Rb2TaF2Br4 in No. 12, Se-for-Br substitution (site 2 of 2), site fraction 1/16
functional: r2SCAN
unit-cell parameter a: 9.582 Å
b lattice parameter: 10.51 Å
lattice parameter c: 7.037 Å
mean shortest interatomic distance from the doping site: 2.348 Å
volumetric strain based on volume per atom: 0.205 %

RbAuI4O12 in No. 5
functional: HSE06
computed largest eigenvalue gap in the neighborhood of the Fermi level: 3.712 eV
computed electronic gap between occupied and empty levels: 3.712 eV
lab value: band gap 2.5 eV

CeTi2O6 in P-31m
functional: MACE-MPA-0 (machine-learned potential)
formation energy from the elements: -3.33 eV atom⁻¹
lab value: CeTi2O6 (C2/m): formation enthalpy -2949 kJ/mol, or -3.396 eV/atom (298 K, oxide melt drop solution calorimetry)

TaNiCu in P-6m2, (11-20) surface, 4.1 Å film
functional: PET-OMat-S (machine-learned potential)
E_surf: 2.06 J m-2

(100)-oriented Cs2AgCuBr6 surface in No. 139, 14.8-Å-thick slab
functional: PBEsol
computed E_g^dir: 0.339 eV

RbKCaH4 in No. 107, neutral K vacancy, periodic cell with 35 atoms
functional: r2SCAN
average displacement of first-nearest-neighbor atoms away from the defect site: 0.248 Å
largest atomic shift in the host crystal: 0.363 Å

AlPSiS in No. 156
functional: r²SCAN+D3(BJ)-ATM
volume per atom: 21.4 Å3/atom

Ni2InBi3 in No. 132
functional: PBEsol
B_0: 83 GPa

Sn6GeSi3 in No. 160, neutral Si vacancy (next to 3 Si and 1 Sn), 30-atom simulation cell, with respect to the elemental phases
functional: TPSS
remark: doubtful: it includes the strain energy of another functional's geometry
formation energy: 1.28 eV

LaRuSn in No. 12
functional: PBEsol
Debye temperature derived from elastic moduli: 246.4 K

Rb4HCl3 in No. 65, S-for-Cl substitution (site 1 of 2), site fraction 1/12
functional: PBEsol
total spin magnetic moment of the cell: 1 Bohr magnetons
largest local spin magnetic moment μ_spin: 0.278 Bohr magnetons

Zr5AgIn3 in No. 193
functional: r2SCAN
unit-cell parameter a: 8.754 Å
lattice parameter c: 5.952 Å

PbSn2S2Se in Cmc21, (110) surface, 17.0 Å film
functional: HSE06
remark: doubtful: the cells may differ in a second way, such as a distortion that only some of them made, so their differences needn't come from the stated change
computed bandgap: 1.57 eV

A15 Nb3Pt in Pm-3n, W substituting for Pt, 1 in 8
functional: PBEsol
substitution energy: 1.17 eV

(001)-oriented In3Te surface in No. 62, 9.7-Å-thick slab
functional: HSE06
remark: doubtful: it includes the strain energy of another functional's geometry
E_surf: 0.23 J m-2

La3ScSn12 in P4/mmm, neutral La vacancy (site 1 of 2), 32-atom cell, from the pure elements
functional: AM05
remark: doubtful: it includes the strain energy of another functional's geometry
formation energy: 3.05 eV